Computed values

hcp zirconium, +1.5% biaxial strain in the (10-10) plane | PET-OMat-S (machine-learned potential) | average volume per atom: 23.7 Å³/atom; vs observed: unstrained Zr (P63/mmc): volume = 23.28 Å³/atom (diffraction)
LiNbSe3 (C2/m) | GGA-PBE | average volume per atom: 23.1 Å³/atom
Sn2Si4C3Ge3 (P3m1) | r2SCAN+rVV10 | average volume per atom: 17.4 Å³/atom
iron (Fm-3m) | GGA-PBEsol (remark: doubtful) | average volume per atom: 9.8 Å³/atom; vs observed: Fe (Im-3m): volume = 11.64 Å³/atom (10 K, diffraction)
In5AlSbPAs4 (Pm) | PET-OMat-S (machine-learned potential) | average volume per atom: 29.0 Å³/atom
indium aluminum sulfide (InAlS3) (R3c) | GGA-PBE | average volume per atom: 19.9 Å³/atom
ordered Ta0.5Nb0.5N (P2/m), at 6 GPa | PET-OMAD-S (machine-learned potential) | average volume per atom: 10.3 Å³/atom
HfTiCSi (Pmn21), +1.2% biaxial strain in the (001) plane | SCAN | average volume per atom: 14.5 Å³/atom
Hg2P3Cl (C2/c), -0.8% uniaxial strain along [100] | GGA-PBEsol | average volume per atom: 21.6 Å³/atom
Ru-Pt-Cu-Al compound RuPtCu2Al8 (C2), -0.5% biaxial strain in the (001) plane | SevenNet-l3i5 (machine-learned potential) | average volume per atom: 15.4 Å³/atom
Ge3Si11 (Imm2) | GFN1-xTB (tight binding) | average volume per atom: 22.5 Å³/atom
MgPb4SSe4 (I4mm) | LDA | average volume per atom: 25.5 Å³/atom
Mg-Bi compound Mg2Bi (P6/mmm) | r²SCAN | average volume per atom: 25.9 Å³/atom
antifluorite rubidium sulfide (Fm-3m), at 6 GPa | optB88-vdW | average volume per atom: 31.6 Å³/atom; vs observed: Rb2S (Fm-3m) at ambient pressure: volume = 37.31 Å³/atom (diffraction)
zinc indium gallium oxide (Zn4InGaO7) (P63/mmc), +2.4% biaxial strain in the (0001) plane | PET-OMat-S (machine-learned potential) | average volume per atom: 12.7 Å³/atom
ordered Sn0.5Si0.5SSe (P2/m) | PBE+D3(BJ) | average volume per atom: 22.1 Å³/atom